compound; symmetry; functional; remark; result; observed
(0 0 1) Bi5O12Ru2 surface; C2/m; r²SCAN; may be polar; surface formation energy 0.42 J/m2; -
Cu3LiSi; R3m; r²SCAN; -; E_f -0.13 eV atom⁻¹; -
Fe6Ga; R-3m; r²SCAN; -; "ρ 8.06 g/cc; decomposition energy (negative if stable) 5 meV per atom; E_coh 4.48 eV atom⁻¹; D(E_F) 0.44 per eV per atom"; -
O3VZn; C2/c; r2SCAN+U; -; atomic volume 10.8 Å3/atom; -
L21 AlHfPd2; -; r²SCAN; -; atomic volume 16.3 Å3/atom; -
(0 0 1) chalcopyrite GeSb2Zn surface; -; r2SCAN+rVV10; may be polar; surface formation energy 0.77 J/m2; -
SrV2O5; Pmmn; r2SCAN+U; -; "ρ 4.19 g/cc; decomposition energy (negative if stable) -1 meV per atom"; -
BCo4Y; P6/mmm; r²SCAN; the magnetic order is undecided; "maximum magnetic moment on an individual atom 1.92 μ_B; μ_0M 0.71 T; unsigned degree of spin polarisation at E_F 24 %"; ordered moment 1.6 μB (powder, for Co, neutron diffraction), saturation moment per atom 0.442 μB (CeCo4B type, 4.2 K)